Simulation summary

Cu2Li3Ni7 [Pmm2] / DFT (r2SCAN) / average volume per atom: 10.9 Å³ per atom
Al2BaS4 [Cccm] / vdW-DF2 / average volume per atom: 27.5 Å³ per atom
NbZr2ScC4 [Imma] / hybrid DFT (HSE06) / average volume per atom: 12.2 Å³ per atom
ZrMnLiS4 [Imma] / MACE-MPA-0 (machine-learned potential) / average volume per atom: 20.7 Å³ per atom
FeMn2 [C2/m] / MEAM (force field) / average volume per atom: 12.2 Å³ per atom
ZnGeCS [P3m1] / DFT (r2SCAN) / average volume per atom: 15.2 Å³ per atom
B2NP [R3m] / DFT (PBEsol) / average volume per atom: 8.7 Å³ per atom
hexagonal Li3Sb / SevenNet-l3i5 (machine-learned potential) / average volume per atom: 20.0 Å³ per atom; vs measured: volume 19.88 Å³/atom (diffraction)
PdZrGe [Pnma] / DFT (PBEsol) / average volume per atom: 16.7 Å³ per atom
MoV2O6 [P4_2/mnm] / DFT (PBEsol) / average volume per atom: 9.9 Å³ per atom
VWO4 [I4_1md] / DFT (PBEsol) / average volume per atom: 10.3 Å³ per atom
Bi2Sc3Te [C2/c] / DFT (PBEsol) / average volume per atom: 25.6 Å³ per atom
Mn4VTi3 [P4/mmm] / vdW-DF3-opt2 / average volume per atom: 12.5 Å³ per atom
Zr3TaSe8 [R-3m] / rVV10 / average volume per atom: 25.7 Å³ per atom
Y2LuScO6 [P21/c] / DFT (PBEsol) / average volume per atom: 12.7 Å³ per atom
AlPd2Sr2 [Fdd2] / DFT (PBEsol) / average volume per atom: 23.9 Å³ per atom; vs measured: volume 24.52 Å³/atom (293 K, diffraction)